Calculated properties

Within PBEsol, monoclinic O4SiTi (space group C2) (remark: without LO-TO splitting) is found to have a highest optical phonon frequency at Γ of 1143 1/cm.
Within r2SCAN+rVV10, InGaS2 (space group R3m) (on the lattice of InGaSe2) (remark: without LO-TO splitting) is found to have a highest optical phonon frequency at Γ of 297 1/cm.
FeSn2 (space group P4/mmm) was studied in PBE (remark: without LO-TO splitting), where its highest optical phonon frequency at Γ equals 180 1/cm.
rhombohedral Mg2O6SiZr (space group R3) was studied in MACE-MPA-0 (machine-learned potential) (remark: without LO-TO splitting), where its highest optical phonon frequency at Γ equals 684 1/cm.
Within PBEsol, rhombohedral ordered Cd0.5Hg0.5S0.5Se0.5 (space group R3m) (remark: without LO-TO splitting) is found to have a highest optical phonon frequency at Γ of 257 1/cm.
Within PET-OMAD-S (machine-learned potential), Al5InP6 (space group P31m) (remark: without LO-TO splitting) is found to have a highest optical phonon frequency at Γ of 441 1/cm.
tetragonal ordered MgSe0.8Te0.2 (space group I-4m2) was studied in PET-MAD-S 1.6 (machine-learned potential) (remark: without LO-TO splitting), where its highest optical phonon frequency at Γ equals 326 1/cm.
hexagonal ordered Mo0.5W0.5S2 (space group P-6m2) ((0001) biaxial strain, ε = +1%) was studied in PBE+D3(BJ) (remark: without LO-TO splitting), where its highest optical phonon frequency at Γ equals 462 1/cm.
Within PBEsol, half-Heusler GePtTi (space group F-43m) ((111) biaxial strain, ε = -0.5%) (remark: without LO-TO splitting) is found to have a highest optical phonon frequency at Γ of 251 1/cm.
orthorhombic CSi (space group Pnnm) was studied in GFN1-xTB (tight binding) (remark: without LO-TO splitting), where its highest optical phonon frequency at Γ equals 852 1/cm. Experimentally, CSi (3-layer polytype, F-43m) has a highest zone-centre phonon of 795 cm⁻¹ (Raman).
cubic Cs2F6RbY (space group Fm-3m) was studied in r2SCAN (remark: without LO-TO splitting), where its highest optical phonon frequency at Γ equals 495 1/cm.
Within EAM (force field), L12 AgCu3 (space group Pm-3m) ((001) biaxial strain, ε = +1%) (remark: without LO-TO splitting) is found to have a highest optical phonon frequency at Γ of 233 1/cm.
Al3As2Sb (space group Imm2) (+0.8% uniaxial strain along [100]) was studied in LDA (remark: without LO-TO splitting), where its highest optical phonon frequency at Γ equals 358 1/cm.
orthorhombic As4Cd2NbSb (space group Pmm2) was studied in PET-OMAD-S+D3(BJ) (machine-learned potential) (remark: without LO-TO splitting), where its highest optical phonon frequency at Γ equals 306 1/cm.
Ba3HfTi2O9 (space group Cmmm) was studied in MACE-MPA-0+D3(BJ) (machine-learned potential) (remark: without LO-TO splitting), where its highest optical phonon frequency at Γ equals 762 1/cm.
Within MACE-MPA-0 (machine-learned potential), cubic InSb (space group F-43m) (with the lattice vectors of GaSb) (remark: without LO-TO splitting) is found to have a highest optical phonon frequency at Γ of 223 1/cm. Experimentally, unstrained InSb (zincblende, F-43m) has a highest zone-centre phonon of 179.6 cm⁻¹ (300 K, polarized micro-Raman).